Calculated properties

compound	symmetry	case	experimental value	method	volume [Å³ per atom]
Rb	Im-3m	+3% uniaxial strain along [001]	unstrained Rb (Im-3m): volume 87.10 Å³/atom (5 K, diffraction)	r²SCAN+D3(BJ)	92
In6P5As	#21	+2.4% equibiaxial strain in (001)	-	GFN1-xTB (tight binding)	27
AlFeLa2O6	#148	uniaxial strain ∥ [0001]: -3%	-	DFT (PBEsol)	11
ZnCdO2	#160	+3% equibiaxial strain in (10-10)	-	DFT (PBE)	15
NiTi7Si8	#6	-1.2% equibiaxial strain in (001)	-	r2SCAN meta-GGA	14
CdS	#156	-3% equibiaxial strain in (0001)	unstrained CdS (F-43m): volume 24.81 Å³/atom (diffraction)	PET-OMat-S (machine-learned potential)	25
K3ClI2	#164	-	-	DFT (PBEsol)	38
CSi7	#38	uniaxial strain ∥ [010]: -1%	-	PET-OMat-S (machine-learned potential)	18
WC-type MoN	P-6m2	-	MoN (P63mc): volume 10.01 Å³/atom (diffraction)	DFT (PBE)	10
Pb2SbNbO6	#123	-	-	DFT (PBEsol)	14
NiCo3Fe4	#229	-	-	DFT-LDA	11
AlNi6Ti	#123	-	-	EAM (force field)	12
C3Si3N8	#146	-	-	DFT (PBE)	9
hcp Re	P63/mmc	+3% biaxial strain in the (11-20) plane	unstrained Re (P63/mmc): volume 14.71 Å³/atom (diffraction)	r2SCAN meta-GGA	15
AlCuPd2	#187	P = 4 GPa	-	DFT-LDA	13
InB2N2Sb	#156	-	-	r²SCAN+D3(BJ)	12